formula & space group & case & functional & remark & result & experiment \\
\hline
LaScTaNbO8 & C2, #5 & - & MACE-MPA-0 (machine-learned potential) & - & shear sound speed (polycrystalline) 2.253 km s⁻¹; Debye characteristic temperature from elastic data 324.4 K & - \\
In2Al3GaN6 & Cm, #8 & - & PBEsol+D3(BJ) & - & formation energy -1.01 eV/atom & - \\
K2TlIn & F-43m, #216 & (1 1 0) face, 5.8 Å slab & PBE & doubtful & electronic DOS in a window of about ±0.2 eV centered on the Fermi energy 0.491 states/eV per atom & - \\
TiVGe4 & F222, #22 & - & r2SCAN & - & electronic DOS in a window of about ±0.4 eV centered on the Fermi energy 0.414 states/eV per atom & - \\
ZrNCl & R-3m, #166 & Br_Cl center, substituted fraction x = 1/8 & LAK & - & calculated largest eigenvalue gap in the neighborhood of the Fermi level 2.160 eV; calculated E_LUMO − E_HOMO 2.160 eV & undoped ZrNCl (R-3m): band gap 3.0 eV \\
InSc5N5Sb & P3m1 & Mg substituting for Sc (site 5 of 5), 1 in 15 & r2SCAN+SOC & doubtful: it includes the strain energy of another functional's geometry & ΔE_sub 2.56 eV & - \\
hexagonal LaCl3 & P63/m, #176 & (0001) face, 8.7 Å slab & PW91 & - & EA 3.37 eV & - \\
TlBiSe2 & R-3m & (11-20) surface, 6.5 Å film & PBE & - & ⟨dNN⟩ 2.994 Å; slab thickness d between the centres of the outermost atoms 4.463 Å; closest atom–atom distance 2.870 Å & - \\